First-principles data

NiRh2F9 (P321) / DFT-r2SCAN / volume per atom: 12.4 A^3/atom
Ga4SnC4 (P6_3mc) / DFT-r2SCAN / volume per atom: 13.1 A^3/atom
BaSrZr2O6 (Imm2) / DFT-r2SCAN / volume per atom: 14.4 A^3/atom
MgIn11W12O48 (Amm2) / r²SCAN+U / volume per atom: 12.1 A^3/atom
NaCuTe2 (P21/c) / r²SCAN+rVV10 / volume per atom: 26.2 A^3/atom
Bi7Ru16VO48 (P-31m) / DFT-r2SCAN / volume per atom: 12.3 A^3/atom
Bi7FeGa16S32 (I4) / r²SCANh / volume per atom: 24.5 A^3/atom
Ti3Pd7 (P4/mmm) / DFT-r2SCAN / volume per atom: 15.2 A^3/atom
MgGa2SnN4 (I-42m) / DFT-r2SCAN / volume per atom: 12.6 A^3/atom
Ba2HoBiO6 (Fm-3m) / DFT-r2SCAN / volume per atom: 15.8 A^3/atom
CuHg2InSe4 (I-4) / r²SCAN+rVV10 / volume per atom: 26.5 A^3/atom
Bi3In5Se12 (Ia-3d) / HSEsol / volume per atom: 27.3 A^3/atom
Gd4Zr3O12 (P-1) / r²SCAN+rVV10 / volume per atom: 13.6 A^3/atom
Cu3GeS4 (Pmn2_1) / DFT-r2SCAN / volume per atom: 18.0 A^3/atom; vs experimental value: Cu3GeS4 (C2/c): volume = 28.57 Å³/atom (296 K, diffraction)
V2SiC (P6_3/mmc) / DFT-r2SCAN / volume per atom: 11.2 A^3/atom
Sc5S6 (C2/m) / DFT-PBEsol / volume per atom: 18.3 A^3/atom
Zr3GaC2 (P6_3/mmc) / DFT-r2SCAN / volume per atom: 15.7 A^3/atom
Rb2AgAsS4 (Fddd) / DFT-r2SCAN / volume per atom: 30.7 A^3/atom
Sr15NiGe16O48 (Imm2) / r²SCANh / volume per atom: 10.9 A^3/atom
zinc orthogermanate (Pnma) / r²SCAN+rVV10 / volume per atom: 12.8 A^3/atom; vs experimental value: Zn2GeO4 (R-3): volume = 13.41 Å³/atom (diffraction)
C15 HfCo2 (Fd-3m) / DFT-r2SCAN / volume per atom: 13.6 A^3/atom; vs experimental value: volume = 13.68 Å³/atom (diffraction)
TiAg3 (P4/nmm) / DFT-PBEsol / volume per atom: 16.6 A^3/atom
Magnéli phase V5O9 (P-1) / r²SCAN+U / volume per atom: 10.1 A^3/atom; vs experimental value: volume = 9.99 Å³/atom (diffraction)
GaAl(PO4)2 (C2) / DFT-r2SCAN / volume per atom: 14.2 A^3/atom